ordered Sn0.5Ge0.5O2 (space group P2_1/c, #14) was studied in DFT (PBE), where its mean Sn–neighbor distance (6 nearest neighbors) equals 2.120 Å.
The (010) surface plane of GeSi5 (space group Imm2, #44) (5.8 Å thick hydrogen-passivated film) was studied in r2SCAN meta-GGA, where its calculated min. direct gap equals 1.711 eV.
As measured, BaPtP (P213) has a = 6.533 Å (cubic LaIrSi-type, 300 K, powder X-ray diffraction). Within DFT (PBEsol), BaPtP (barium platinum phosphide) (space group P2_13, #198) is found to have a lattice parameter a of 6.502 Å.
Within r2SCAN meta-GGA, the (100) surface plane of Nb2AlN3 (niobium aluminum nitride) (space group C2/m, #12) (14.0 Å thick film) is found to have a DOS within ~0.2 eV of E_F of 0.314 states/eV per atom.
Within DFT (PBEsol), Li2CdSnGe2 (lithium cadmium tin germanide) (space group R3m, #160) is found to have a formation energy from the elements of -0.20 eV/atom.
The (010) surface plane of oP10-iron tetraboride (7.9 Å thick film) was studied in DFT (PBEsol) (remark: doubtful), where its workfunction equals 5.83 eV.
PbSnSi3Ge5 (space group P1, #1) was studied in r²SCAN+rVV10 (remark: doubtful), where its CBM effective mass equals 0.12 m_e.
The (0001) surface of W4Cr (space group R-3m) (4.5 Å film) was studied in DFT (PBE), where its specific surface energy equals 3.64 J m-2.